Computed values

We ran DFT-LDA on Ge$_2$Sc$_2$Te$_5$ (P$\bar{3}$m1, No. 164) (+2% uniaxial strain along [1-100]) and found that its harmonic average of the effective mass of holes over crystal directions is 0.655 m_e, its E$_{strained}$ − E$_{unstrained}$ is 2.533 meV/atom and its uniaxial stress σ (positive in tension) is 1.489 GPa.
We ran r2SCAN meta-GGA on Pd3Nb2Se8 (Pbam) and found that its cell volume per atom is 23.4 Å³/atom.
When fcc nickel is calculated with GGA-PBE, the electronic density of states near the Fermi level (within about 0.2 eV) is 1.699 states/eV per atom, the ⟨v$_F$⟩ is 2.770 10⁵ m/s, the spin polarization P close to the Fermi level is -79.73 %, the G$_{VRH}$ is 94.36 GPa, the Young's modulus E in the Hill approximation is 244.0 GPa and the elastic stiffness constant C$_{11}$ is 275.2 GPa. Experimentally, it has a shear modulus of 76 GPa (electroformed), a Young's modulus of 200 GPa (fcc) and a C11 of 250 GPa (298 K).
We ran MACE-MPA-0 (machine-learned potential) on AlGa$_2$InS$_6$ (R3, No. 146) and found that its elastic stiffness constant C$_{44}$ is 12.52 GPa, its Poisson's ratio (Voigt–Reuss–Hill average) is 0.376, its polycrystalline longitudinal elastic wave velocity v$_l$ is 5.133 km/s, its aggregate shear-wave velocity V$_S$ is 2.286 km/s and its Debye temperature from elastic constants is 285.2 K.
When ordered GaAs$_{0.5}$Sb$_{0.5}$ (Pmm2, No. 25) (-1% biaxial strain in the (001) plane) is calculated with CHGNet 0.3.0 (machine-learned potential), the E$_{strained}$ − E$_{unstrained}$ is 0.446 meV/atom and the average in-plane stress (σ$_{xx}$ + σ$_{yy}$)/2 (tensile > 0) is -0.250 GPa.
We ran DFT-LDA on InScY$_2$N$_4$ (P2/m, No. 10) and found that its formation energy per atom is -1.82 eV per atom.
When ordered Hf$_{0.5}$Ti$_{0.5}$Ge (Cmmm, No. 65) (on the lattice of HfTiSi2) is calculated with GGA-PBEsol, the electronic density of states near the Fermi level (within about 0.2 eV) is 0.437 states/eV per atom and the ⟨v$_F$⟩ is 4.097 10⁵ m/s.
We ran PBE+D3(BJ) on ordered In$_{0.75}$Ga$_{0.25}$S (P3m1, No. 156) (on the lattice of In3GaSe4) and found that its bulk modulus K is 12 GPa.
We ran GGA-PBE on hafnium dioxide (P4$_2$/nmc, No. 137) (+3% uniaxial strain along [100]) and found that its c is 5.259 Å, its theoretical density is 10.12 g/cc, its mean NN distance is 2.068 Å, its minimum first-shell coordination distance d$_{min}$ of Hf is 2.053 Å, its longest Hf bond length in the first coordination shell is 2.098 Å and its average strain perpendicular to the loading direction is -0.948 %. Measurements on unstrained HfO2 (phase not stated) find a density of 10.2 g/cm³.
When Ge$_6$TeSe$_5$ (Cm, No. 8) (+2.4% uniaxial strain along [001]) is calculated with GGA-PBEsol, the calculated energy band gap is 0.27 eV.
When NbSrO$_2$Te (P4/mmm, No. 123) is calculated with DFT-LDA, the formation energy per atom is -1.97 eV per atom.
We ran PBE+U on VCrK$_2$F$_{10}$ (Pmc2$_1$, No. 26) and found that its formation energy per atom is -3.02 eV per atom.
We ran SevenNet-0 (machine-learned potential) on NiLiP$_2$O$_7$ (C2, No. 5) (-1.6% biaxial strain in the (100) plane) and found that its cell volume per atom is 10.8 Å³/atom.
We ran SevenNet-0 (machine-learned potential) on Mn$_4$TbLu (F$\bar{4}$3m, No. 216) and found that its G$_{VRH}$ is 9.63 GPa, its Young's modulus E in the Hill approximation is 28.01 GPa, its elastic stiffness constant C$_{11}$ is 115.2 GPa, its elastic stiffness constant C$_{12}$ is 97.26 GPa, its elastic stiffness constant C$_{44}$ is 10.10 GPa and its Poisson's ratio (Voigt–Reuss–Hill average) is 0.455.
When tin triphosphide (R$\bar{3}$m, No. 166) (at 2 GPa) is calculated with GGA-PBE, the calculated energy band gap is 0.00 eV.
We ran GGA-PBEsol on CoAgSi2 (Pmn21) (remark: doubtful: it includes the strain energy of another functional's geometry) and found that its formation energy per atom is -0.05 eV per atom.
We ran PW91 on L10 NiFe (P4/mmm) and found that its electronic density of states near the Fermi level (within about 0.2 eV) is 0.625 states/eV per atom, its ⟨v$_F$⟩ is 4.586 10⁵ m/s, its spin polarization P close to the Fermi level is -49.01 % and its highest spin magnetic moment among all atomic sites is 2.667 Bohr magnetons. Experimentally, NiFe (alloy, Fm-3m) has an ordered moment of 2.6 μB (for Fe, neutron diffuse scattering).
We ran GFN1-xTB (tight binding) on ordered CoGe$_{0.25}$Si$_{0.75}$ (R3, No. 146) (at 4.5 GPa) (remark: without LO-TO splitting) and found that its maximum zone-center phonon frequency (no LO-TO splitting) is 434 cm-1.
We ran revPBE on rocksalt titanium mononitride (Fm$\bar{3}$m, No. 225) (-1.5% biaxial strain in the (001) plane) and found that its cell volume per atom is 9.5 Å³/atom. As measured, unstrained TiN (Fm-3m) has a volume of 9.49 Å³/atom (diffraction).
When Ge$_3$Hf$_3$N$_8$ (P$\bar{6}$, No. 174) is calculated with GGA-PBEsol, the theoretical density is 7.079 g/cc, the mean NN distance is 1.902 Å, the lattice parameter a is 8.500 Å, the c is 3.245 Å and the mean bond length between the Hf site and its 4 nearest neighbours is 2.018 Å.
We ran GGA-PBE on NiCo$_2$RuSi$_8$ (R3m, No. 160) (+1.5% biaxial strain in the (0001) plane) and found that its lattice strain perpendicular to the (0001) planes is -1.198 %.
When MgNi$_2$Ge (Fm$\bar{3}$m, No. 225) (on the lattice of Ni2MgSn) is calculated with r2SCAN meta-GGA, the electronic density of states near the Fermi level (within about 0.2 eV) is 0.605 states/eV per atom, the ⟨v$_F$⟩ is 5.290 10⁵ m/s and the highest spin magnetic moment among all atomic sites is 0.000 Bohr magnetons.
We ran r2SCAN meta-GGA on CuVBr$_2$F (P2/m, No. 10) (at 10 GPa) and found that its highest spin magnetic moment among all atomic sites is 2.611 Bohr magnetons.
We ran GGA-PBE on Y5Ni5Ga (Cmcm) and found that its cell volume per atom is 19.5 Å³/atom.
We ran GGA-PBEsol on Ti$_2$N$_2$O (Cmc2$_1$, No. 36) and found that its lattice parameter a is 10.02 Å, its lattice parameter b is 5.978 Å, its c is 5.423 Å, its theoretical density is 2.858 g/cc and its mean NN distance is 1.842 Å.
When Ti$_2$Sn$_2$S$_7$Se (P3m1, No. 156) is calculated with PET-OMat-S+D3(BJ) (machine-learned potential), the min. optical phonon freq. at Γ (imag. as negative) is -34.94 cm-1.
When HfVO4 (Cmmm) is calculated with GGA-PBEsol, the longest O bond length in the first coordination shell is 2.081 Å.
When AgRbO (I4/mmm, No. 139) (started as I-4) is calculated with HSE06@PBE, the calculated lowest direct band-gap energy E$_{dir}$ is 2.980 eV.
We ran GGA-PBE on Nb$_2$LiKO$_6$ (R3, No. 146) and found that its ε(0) is 39.1.
We ran Stillinger-Weber (force field) on ordered Cd$_{0.5}$Hg$_{0.5}$S (P$\bar{4}$m2, No. 115) (-1% uniaxial strain along [110]) and found that its E$_{strained}$ − E$_{unstrained}$ is 0.534 meV/atom and its uniaxial stress σ (positive in tension) is -0.681 GPa.
We ran GGA-PBEsol on YScInN3 (P-3m1) (P-3m1 order with 33% unlike pairs) and found that its m$_e$* is 0.46 m_e.
When PdTeSe (P3m1, No. 156) is calculated with rev-vdW-DF2, the calculated energy band gap is 0.00 eV.